Simulation summary

WMo3 [R-3m, no. 166], +1.2% uniaxial deformation along [1-100] by GGA-PBE => length of lattice vector a 9.033 Å, c-axis lattice parameter 2.735 Å, D_calc 12.25 g cm⁻³, mean nearest-neighbour distance 2.735 Å, minimum first-shell distance around W 2.735 Å, first-shell W bond distance (max.) 2.773 Å
AlB2N3 [Cmc21, no. 36] by r²SCAN => length of lattice vector a 2.723 Å, b 14.61 Å, c-axis lattice parameter 4.362 Å, D_calc 3.468 g cm⁻³, mean nearest-neighbour distance 1.609 Å, minimum first-shell distance around Al 1.813 Å
K3CrF7 [P4/mbm] by GGA-PBE => length of lattice vector a 8.033 Å, c-axis lattice parameter 5.632 Å, D_calc 2.762 g cm⁻³, mean nearest-neighbour distance 2.171 Å, minimum first-shell distance around Cr 1.827 Å, first-shell Cr bond distance (max.) 1.880 Å
ilmenite-type MgSnO3 [R-3] by GGA-PBEsol => length of lattice vector a 5.279 Å, c-axis lattice parameter 14.10 Å, D_calc 5.593 g cm⁻³, mean nearest-neighbour distance 2.045 Å, minimum first-shell distance around Sn 2.041 Å, first-shell Sn bond distance (max.) 2.139 Å; vs expt.: a = 5.234 Å (rhombohedral)
Li2AgAl [F-43m, no. 216] by GGA-PBEsol => length of lattice vector a 6.244 Å, D_calc 4.059 g cm⁻³, mean nearest-neighbour distance 2.704 Å; vs expt.: a = 6.35 Å
HfVW [Imma, no. 74] by GGA-PBE => length of lattice vector a 5.276 Å, b 5.298 Å, c-axis lattice parameter 7.429 Å, D_calc 13.22 g cm⁻³, mean nearest-neighbour distance 2.784 Å
MgZnO2 [R-3m], -2% biaxial strain in the (0001) plane by GGA-PBE => length of lattice vector a 2.977 Å, c-axis lattice parameter 30.07 Å, D_calc 5.255 g cm⁻³, mean nearest-neighbour distance 2.116 Å, minimum first-shell distance around Zn 2.144 Å, first-shell Zn bond distance (max.) 2.154 Å
NiAg3In8 [C2, no. 5], +0.5% uniaxial deformation along [001] by GGA-PBEsol => length of lattice vector a 8.712 Å, b 6.731 Å, c-axis lattice parameter 8.714 Å, D_calc 8.656 g cm⁻³, mean nearest-neighbour distance 2.783 Å, minimum first-shell distance around In 2.736 Å